First-principles data

Calculations on tetragonal Ga2Te5 in I4/m (+2.25% [001]/[100] shear strain) with DFT (r2SCAN) yield a computed band gap of 1.3 eV. As measured, Ga2Te5 (I4/m) has a smallest direct gap of 1.36 eV (film, optical absorption corrected for scattering).

Calculations on hexagonal CaHgGe in P6_3mc with LDA (VWN) yield a computed band gap of 0.0 eV.